| crystal | symmetry | case | expt. | functional | remark | result |
|---|---|---|---|---|---|---|
| WVO4 | Cmmm | - | - | CHGNet 0.3.0 (machine-learned potential) | doubtful: it relaxed to a cell whose proportions differ from the given one's by over 8% | frequency of the lowest Γ-point optical mode (negative values denote imaginary frequencies) -40.64 cm^-1 |
| HgZn2SeTe2 | P3m1 | -2.4% biaxial strain in the (0001) plane | - | PBEsol | - | frequency of the lowest Γ-point optical mode (negative values denote imaginary frequencies) 21.56 cm^-1 |
| Cu2NBr | C2 | - | - | PBE | - | frequency of the lowest Γ-point optical mode (negative values denote imaginary frequencies) 60.76 cm^-1 |
| thallium chloride (TlCl) | Cmcm | +1% equibiaxial strain in (100), other strain components zero | unstrained TlCl (Pm-3m): electronic permittivity = 4.76 (293 K); unstrained TlCl (cubic, Pm-3m): refractive index = 2.247 (at 589 nm) | PBEsol | - | frequency of the lowest Γ-point optical mode (negative values denote imaginary frequencies) 21.31 cm^-1; average high-frequency dielectric constant 5.198; direction-averaged n(0) 2.280 |
| SrGeSb | R3 | - | - | PET-OMAD-S (machine-learned potential) | - | frequency of the lowest Γ-point optical mode (negative values denote imaginary frequencies) -44.45 cm^-1 |
| MoP | P-6m2 | - | - | PBE | - | frequency of the lowest Γ-point optical mode (negative values denote imaginary frequencies) 393.2 cm^-1 |
| VFe2Al | Fm-3m | - | - | SevenNet-l3i5 (machine-learned potential) | - | frequency of the lowest Γ-point optical mode (negative values denote imaginary frequencies) 206.2 cm^-1 |
| Ca4PBiO | I4mm | biaxial ε∥ = -0.5%, (100) plane | - | PBE | - | frequency of the lowest Γ-point optical mode (negative values denote imaginary frequencies) 77.51 cm^-1 |